Calculated properties

formula, space group, system, functional, remark, result, observed
epsilon-Ag3Sn, Pmmn, +1.5% uniaxial strain along [010], r2SCAN, -, volume 18.9 Å³ per atom, unstrained Ag3Sn (Pmmn): volume = 18.49 Å³/atom (diffraction)
BaCoAsO6, "P312, trigonal", constrained to the BaRhAsO6 lattice, SOGGA, -, lowest optical phonon at the zone centre (negative if imaginary) 82.61 cm⁻¹, -
InAl2P2As, "P3m1, trigonal", -, GFN1-xTB (tight binding), -, elastic constant C44 20.90 GPa; Poisson's ratio (Hill average) 0.327; Vickers hardness (empirical estimate) 3.886 GPa; longitudinal speed of sound in a polycrystal 5.224 km/s; transverse speed of sound in a polycrystal 2.649 km/s; elastic Debye temperature 310.5 K, -
Zr2MoAu, "Fm-3m, cubic", -, RPA@r2SCAN, -, energy of formation -0.24 eV per atom, -
WFeCoSi, F-43m, on the lattice of NbFeCoSi, r2SCAN, -, net moment 0.71 μB per atom, -
HgIn4P4S, "R3m, rhombohedral", -, optB88-vdW, doubtful: it includes the strain energy of another functional's geometry, energy of formation -0.24 eV per atom, -
PtCuAsS2, "Cmc21, orthorhombic", -, HSE06, doubtful, calculated band gap 0.57 eV, -
Cs5HBr3F, Cm, -, PBEsol, -, transverse speed of sound in a polycrystal 1.167 km/s; elastic Debye temperature 114.0 K; hole mass (harmonic mean over directions) 1.529 m_e, -
RuNi3Al4, "P4/mmm, tetragonal", -, MACE-MPA-0 (machine-learned potential), -, elastic constant C44 106.8 GPa; Poisson's ratio (Hill average) 0.288; longitudinal speed of sound in a polycrystal 6.713 km/s; transverse speed of sound in a polycrystal 3.663 km/s; elastic Debye temperature 524.4 K, -
Ca2AuIn, "P4/mmm, tetragonal", -, r2SCAN, doubtful, mean Fermi velocity 5.434 10⁵ m/s, -
AgTl2TaO4, "Cm, monoclinic", -, SevenNet-l3i5 (machine-learned potential), -, lowest optical phonon at the zone centre (negative if imaginary) 30.18 cm⁻¹, -
Ca2CdSnN, P4/mmm, -, PBEsol, -, bulk modulus 63 GPa, -
Cs2TlInBr4, P2/m, -, PBEsol, doubtful, hole mass (harmonic mean over directions) 1.203 m_e, -
Ba4Hf3O10, I4/mmm, at 2 GPa, r2SCAN+D3(BJ), -, static permittivity 28.8, -
GeSi2C3, Cm, +1% biaxial strain in the (001) plane, HSE06, -, calculated smallest direct gap 2.579 eV, -
ordered Hf1.5Zr0.5Sn, "P-4m2, tetragonal", (001)-plane biaxial strain: -1%, PET-OMat-S (machine-learned potential), -, "energy relative to the unstrained cell 1.067 meV/atom; mean in-plane stress, positive in tension -0.640 GPa", -